Calculated properties

With r²SCAN, we obtain for Mg1 Pd2 Ti1 in Fm-3m, No. 225 a density of states within about 0.2 eV of the Fermi energy of 0.763 states/eV per atom, an average Fermi velocity of 4.227 10⁵ m/s, an orientationally averaged unscreened plasma frequency of 4.919 eV and a ρ_0λ averaged over transport directions of 9.036 10⁻¹⁶ Ω m².
With AM05, we obtain for Al1 Co1 Si1 in P21/m, No. 11 a density of states within about 0.2 eV of the Fermi energy of 0.486 states/eV per atom.
With DFT-LDA, we obtain for B2 Ni2 Y1 in C2/c, No. 15 a density of states within about 0.2 eV of the Fermi energy of 0.461 states/eV per atom.
With optB86b-vdW, we obtain for Zr2CdC in P63/mmc a density of states within about 0.2 eV of the Fermi energy of 0.698 states/eV per atom.
Calculations on C1 Hf4 N1 V2 in P-3m1, No. 164 with r²SCAN yield a density of states within about 0.2 eV of the Fermi energy of 0.708 states/eV per atom, a spin polarization near E_F of 12.13 % and a highest spin moment of any atom of 1.820 μB.
With rMS-RPBEl, we obtain for As2 Rh3 in P-3m1, No. 164 a density of states within about 0.2 eV of the Fermi energy of 1.075 states/eV per atom.
With DFT-LDA, we obtain for Ca1 Sn2 Y1 in Amm2, No. 38 a density of states within about 0.2 eV of the Fermi energy of 0.650 states/eV per atom and an average Fermi velocity of 3.744 10⁵ m/s.
Calculations on La2Mn2O3S2 in I4/mmm with WC (remark: not the ground state) yield a density of states within about 0.2 eV of the Fermi energy of 0.216 states/eV per atom, a spin polarization near E_F of 41.02 % and a highest spin moment of any atom of 4.318 μB.
Calculations on Hf1 Ni1 Sc1 in P4/nmm, No. 129 (on the lattice of YHfNi) with LDA (VWN) yield a density of states within about 0.2 eV of the Fermi energy of 1.081 states/eV per atom.
Calculations on CrIr3 in Pm-3m (+3% uniaxial strain along [111], other dimensions held) with GGA-PBEsol yield a density of states within about 0.2 eV of the Fermi energy of 0.741 states/eV per atom, an average Fermi velocity of 5.456 10⁵ m/s, a spin polarization near E_F of 41.39 %, a highest spin moment of any atom of 1.725 μB, an energy relative to the unstrained structure of 25.89 meV atom⁻¹ and a uniaxial tensile stress (negative in compression) of 19.57 GPa.
Calculations on Zr2Si in I4/mcm with TM yield a density of states within about 0.2 eV of the Fermi energy of 0.492 states/eV per atom.
Calculations on L10 NiPt with TPSS yield a density of states within about 0.2 eV of the Fermi energy of 1.282 states/eV per atom, an average Fermi velocity of 3.478 10⁵ m/s, a spin polarization near E_F of -52.07 % and a highest spin moment of any atom of 0.724 μB. In experiments on Ni0.5Pt0.5 (alloy, Fm-3m), the ordered moment is 0.28 μB (for Ni, magnetic diffuse neutron scattering).
With HSE, we obtain for Ag5 Pd1 in Cmmm, No. 65 (+1.6% biaxial strain in the (100) plane) a density of states within about 0.2 eV of the Fermi energy of 0.215 states/eV per atom, an energy relative to the unstrained structure of 2.753 meV atom⁻¹ and a mean in-plane stress (negative in compression) of 1.374 GPa.
With HSE03+SOC, we obtain for Nb1 Ta2 W2 in C2/m, No. 12 a density of states within about 0.2 eV of the Fermi energy of 0.809 states/eV per atom.
Calculations on Au2 Cu1 Ti1 in P4/mmm, No. 123 with AM05 yield a density of states within about 0.2 eV of the Fermi energy of 0.731 states/eV per atom, an average Fermi velocity of 4.427 10⁵ m/s and a highest spin moment of any atom of 0.000 μB.
Calculations on BaZn in Pm-3m with PBEsol+SOC yield a density of states within about 0.2 eV of the Fermi energy of 0.745 states/eV per atom and an average Fermi velocity of 6.230 10⁵ m/s.
Calculations on TaAgPtZn in I-4m2 with optB86b-vdW yield a density of states within about 0.2 eV of the Fermi energy of 0.319 states/eV per atom and an average Fermi velocity of 2.867 10⁵ m/s.
With GGA-PBEsol, we obtain for ordered Zr0.5Ti0.5Si in Pmc21, No. 26 a density of states within about 0.2 eV of the Fermi energy of 0.299 states/eV per atom, a Hill shear modulus of 98.34 GPa, a VRH-averaged elastic modulus E of 242.7 GPa, an energy per atom referenced to the Pmn21 structure of 22.64 meV atom⁻¹, a ν_VRH of 0.234 and a longitudinal sound velocity v_l (polycrystalline) of 7.475 km/s.
With r²SCAN, we obtain for tetragonal SrCuO2 (+6.75% shear strain between [110] and [001]) a density of states within about 0.2 eV of the Fermi energy of 0.173 states/eV per atom, an average Fermi velocity of 6.938 10⁵ m/s, an energy relative to the unstrained structure of 10.37 meV atom⁻¹ and a τ_shear of 3.752 GPa.
Calculations on Cr2 Ge1 Si1 Y1 in I4mm, No. 107 with PBEsol+SOC (remark: not the ground state) yield a density of states within about 0.2 eV of the Fermi energy of 0.896 states/eV per atom, a highest spin moment of any atom of 0.587 μB and a maximum absolute site-resolved orbital moment m_orb of 0.004 μB.
Calculations on Bi1 Na3 Se4 in Cmmm, No. 65 with HSE (remark: doubtful) yield a density of states within about 0.2 eV of the Fermi energy of 0.329 states/eV per atom.
Calculations on BaZnGe in P-6m2 with r²SCAN yield a density of states within about 0.2 eV of the Fermi energy of 0.384 states/eV per atom and an average Fermi velocity of 1.974 10⁵ m/s.
Calculations on Hf2 Mo1 Pd1 in Fm-3m, No. 225 with v2-sregTM yield a density of states within about 0.2 eV of the Fermi energy of 0.402 states/eV per atom and an average Fermi velocity of 4.290 10⁵ m/s.
With HSE, we obtain for Ag2 Au1 In1 in I4/mmm, No. 139 a density of states within about 0.2 eV of the Fermi energy of 0.252 states/eV per atom and an average Fermi velocity of 12.80 10⁵ m/s.
With r²SCAN, we obtain for Ge1 Ti1 V1 in P4/nmm, No. 129 a density of states within about 0.2 eV of the Fermi energy of 0.527 states/eV per atom, an orientationally averaged unscreened plasma frequency of 3.845 eV, a basal-plane Drude plasma energy ħω_p of 4.248 eV, a Drude plasma frequency for light polarized along c of 2.874 eV, a ρ_0λ averaged over transport directions of 13.56 10⁻¹⁶ Ω m² and a product of resistivity and electron mean free path in the ab plane of 11.75 10⁻¹⁶ Ω m².
With r²SCAN, we obtain for Ga1 Zn3 Zr2 in Pmm2, No. 25 a density of states within about 0.2 eV of the Fermi energy of 0.463 states/eV per atom, an orientationally averaged unscreened plasma frequency of 3.592 eV and a ρ_0λ averaged over transport directions of 17.00 10⁻¹⁶ Ω m².
With HSE, we obtain for C1 N1 Sc4 in P2/m, No. 10 a density of states within about 0.2 eV of the Fermi energy of 0.507 states/eV per atom.
With r²SCAN+rVV10, we obtain for ordered Hf0.5Ti0.5N in I41/amd, No. 141 a density of states within about 0.2 eV of the Fermi energy of 0.374 states/eV per atom.
With HISS, we obtain for Al1 Ti1 in Cm, No. 8 a density of states within about 0.2 eV of the Fermi energy of 0.309 states/eV per atom.
Calculations on Bi1 Mo1 Sb1 in I4/mmm, No. 139 (+1.5% biaxial strain in the (001) plane) with r²SCAN+rVV10 (remark: doubtful) yield a density of states within about 0.2 eV of the Fermi energy of 0.522 states/eV per atom.
Calculations on SnGe2C in R3m (-2% biaxial strain in the (0001) plane) with r²SCAN yield a density of states within about 0.2 eV of the Fermi energy of 0.052 states/eV per atom, an energy relative to the unstrained structure of 11.48 meV atom⁻¹ and a mean in-plane stress (negative in compression) of -4.926 GPa.
With HSE, we obtain for Ca2 Sb2 Sn1 in Immm, No. 71 a density of states within about 0.2 eV of the Fermi energy of 0.272 states/eV per atom.